In2GaAl3Sb6 (P-4m2), neutral Sb_In center, periodic cell with 24 atoms by Hartree-Fock -> calculated widest gap in the density of states around EF 4.041 eV, calculated HOMO-LUMO gap 4.041 eV
Tl3TiOF5 (P1), Sb_Ti center, 1 out of 4 by HSE -> calculated widest gap in the density of states around EF 1.969 eV, calculated HOMO-LUMO gap 1.146 eV, total spin moment per cell 1 μB, largest local magnetic moment (spin contribution) 0.176 μB
rhombohedral lanthanum gallate (R-3c), Sr_La center, 1 out of 8 by HSE -> calculated widest gap in the density of states around EF 5.273 eV, calculated HOMO-LUMO gap 0.000 eV, largest local magnetic moment (spin contribution) 0.063 μB; vs expt.: undoped LaGaO3 (Pnma): band gap = 4.4 eV
ZnAl4O7 (C2/c), neutral V_Al center (site 2 of 2), periodic cell with 48 atoms by GGA-PBEsol (remark: doubtful: the cell isn't fully relaxed) -> calculated widest gap in the density of states around EF 3.043 eV, calculated HOMO-LUMO gap 0.384 eV
wurtzite-stannite copper cadmium germanium sulfide, Bi_Cd center, 1 out of 4 by HISS (remark: doubtful) -> calculated widest gap in the density of states around EF 1.218 eV; vs expt.: undoped Cu2CdGeS4 (orthorhombic wurtzite-like, Pmn21): band gap = 2.05 eV (quoted from earlier experiment)
K3CuC4N4 (R3c), neutral V_N center (site 1 of 2), periodic cell with 24 atoms by r²SCAN -> calculated widest gap in the density of states around EF 1.563 eV, calculated HOMO-LUMO gap 1.563 eV
Hg2Zn5S6Te (R3m), neutral V_Hg center (site 1 of 2), periodic cell with 42 atoms by HSE -> calculated widest gap in the density of states around EF 1.282 eV, calculated HOMO-LUMO gap 0.000 eV, largest local magnetic moment (spin contribution) 0.107 μB
FrMnO6At (P312) by HSE (remark: not the ground state; doubtful) -> calculated widest gap in the density of states around EF 1.973 eV
Al3B2As5 (I-4m2) by HSE -> calculated widest gap in the density of states around EF 1.255 eV, calculated HOMO-LUMO gap 1.255 eV
CaIrO3-type magnesium metasilicate, Cd_Mg center, 1 out of 6 by HSE -> calculated widest gap in the density of states around EF 6.265 eV, calculated HOMO-LUMO gap 6.265 eV; vs expt.: undoped MgSiO3 (enstatite, Pbca): band gap = 8.8 eV (300 K, normal-incidence specular reflectance)
GaB2P3 (Cm), neutral O_i center, periodic cell with 24 atoms by HSE -> calculated widest gap in the density of states around EF 1.019 eV, calculated HOMO-LUMO gap 1.019 eV
InGa6AlSb8 (P1) by r2SCAN+rVV10 -> calculated widest gap in the density of states around EF 0.304 eV, calculated HOMO-LUMO gap 0.304 eV
germanium-III, Pb_Ge center (site 1 of 2), 1 out of 48 by rev-vdW-DF2 -> calculated widest gap in the density of states around EF 0.256 eV, calculated HOMO-LUMO gap 0.256 eV
Mg7NiO8 (P4/mmm) by r2SCAN+rVV10 -> calculated widest gap in the density of states around EF 1.339 eV, calculated HOMO-LUMO gap 1.339 eV
hexagonal lanthanum(III) oxide (P-3m1), Cd_La center, 1 out of 18 by HSE06+SOC -> calculated widest gap in the density of states around EF 4.555 eV, total spin moment per cell 0.985 μB, largest local magnetic moment (spin contribution) 0.179 μB, magnitude of the largest atomic orbital magnetic moment 0.141 μB; vs expt.: undoped La2O3 (P-3m1): band gap = 6.0 eV
Cd3HgZn2Te6 (P1), neutral V_Te center (site 2 of 6), periodic cell with 36 atoms by HSE -> calculated widest gap in the density of states around EF 1.627 eV, calculated HOMO-LUMO gap 1.627 eV